Simulation summary

cubic TaKO3
functional: r2SCAN
atomic volume: 12.7 Å³/atom
observed: volume = 12.69 Å³/atom (298 K, diffraction)

Ga2Ca2O2Se3 (space group No. 164), temperature: 300 K
functional: r²SCAN+rVV10
third-order force as a percentage of the second-order force for classical thermal displacements: 19
percent of heat-carrying phonon scattering due to four-phonon processes: 6
100 × κ_C/(κ_P + κ_C): 2

BaB2S6 (space group No. 64)
functional: r2SCAN
ΔH_f: -0.90 eV atom⁻¹

chalcopyrite AlCuSe2 (space group No. 122)
functional: r2SCAN
specific heat capacity at room temperature: 0.373 J/g·K

nickel platinum sulfide (Ni2PtS6) (space group No. 12), temperature: 600 K
functional: r²SCAN+rVV10
ω at 50% κ_ph accumulation (100 nm grains): 98 cm⁻¹
ω at 90% κ_ph accumulation (100 nm grains): 178 cm⁻¹

barium gadolinium selenide (BaGd2Se4) (space group No. 62), temperature: 300 K
functional: r²SCAN+rVV10
phonon frequency at which cumulative κ_lat reaches 50% of the total: 40 cm⁻¹
phonon frequency at which cumulative κ_lat reaches 90% of the total: 95 cm⁻¹

Sr7Zr(BO3)6 (space group R-3), at 300 K
functional: r2SCAN
ω at 50% κ_ph accumulation (100 nm grains): 46 cm⁻¹
ω at 90% κ_ph accumulation (100 nm grains): 194 cm⁻¹

strontium yttrium gallium sulfide (Sr2YGaS5) (space group No. 36)
functional: r2SCAN
centroid of the Sr-projected phonon DOS: 109 cm⁻¹
centroid of the Y-projected phonon DOS: 152 cm⁻¹
centroid of the Ga-projected phonon DOS: 175 cm⁻¹
centroid of the S-projected phonon DOS: 227 cm⁻¹